| Compound | Space group | System | Method | Remark | Result | observed |
|---|---|---|---|---|---|---|
| Bi$_2$Mg$_2$Ba | P$\bar{3}$m1, trigonal | ε$_{biax}$ = -3% in the (0001) plane | PET-OMAD-S+D3(BJ) (machine-learned potential) | - | strain-induced change in total energy 12.70 meV atom⁻¹; mean in-plane stress σ$_∥$ (positive = tensile) -2.218 GPa | - |
| chalcopyrite zinc tin diarsenide | I$\bar{4}$2d, tetragonal | - | LDA | - | volume per atom 24.9 Å³/atom | volume 25.04 Å³/atom (diffraction) |
| rock-salt LaS | Fm-3m | +2% biaxial strain in the (001) plane | PBE | - | lowest zone-centre optic mode frequency (negative when imaginary) 226.1 cm^-1 | - |
| Bi$_2$CoTe$_4$ | R$\bar{3}$m, rhombohedral | - | rev-vdW-DF2 | - | magnetic moment 0.14 μ_B/atom | - |
| CsCl-type AuTi | - | - | r2SCAN | - | magnetic moment 0.55 μ_B/atom | - |
| SnHfO$_4$ | P2/c, monoclinic | - | PBE | - | shortest Hf nearest-neighbour distance 2.056 Å; maximum first-shell bond length around hafnium 2.127 Å | - |
| SrKI$_3$ | P4/mbm, tetragonal | - | HSE06@PBE | - | calculated min. direct gap 4.324 eV | - |
| PbSnSSe | - | 2D sheet | PBE | - | effective mass of electrons 0.13 m_0 | - |
| β-trimagnesium diarsenide | - | - | PBE | - | formation energy -0.61 eV/atom | Mg3As2 (cubic, Ia-3): formation enthalpy -421 kJ/mol |
| SnSi$_2$C$_3$ | Cm, monoclinic | (001)-plane biaxial strain: +1.5%, cell clamped out of plane | PBE | - | hole conductivity effective mass (directional harmonic mean) 0.434 m_0; strain-induced change in total energy 7.667 meV atom⁻¹; mean in-plane stress σ$_∥$ (positive = tensile) 6.395 GPa | - |
| Al$_2$GaIn$_3$N$_6$ | Cm, monoclinic | - | PBE+D2 | - | calculated E$_{gap}$ 0.96 eV | - |
| NbAgO$_2$S | Ima2, orthorhombic | - | PBEsol | - | hole conductivity effective mass (directional harmonic mean) 0.749 m_0 | - |
| Ni$_2$Y$_2$SiTe | R3m, rhombohedral | - | LDA | doubtful: it includes the strain energy of another functional's geometry | formation energy -0.86 eV/atom | - |
| AlCuPt$_2$ | P4/mmm, tetragonal | ε$_{biax}$ = +0.5% in the (100) plane | PBE | - | calculated E$_{gap}$ 0.00 eV | - |
| MnTe | Fm-3m | - | PBEsol | not the ground state | magnetic moment 2.11 μ_B/atom | - |
| PbGe$_2$SiO$_8$ | Cmm2, orthorhombic | - | PBEsol | - | lowest zone-centre optic mode frequency (negative when imaginary) 95.71 cm^-1 | - |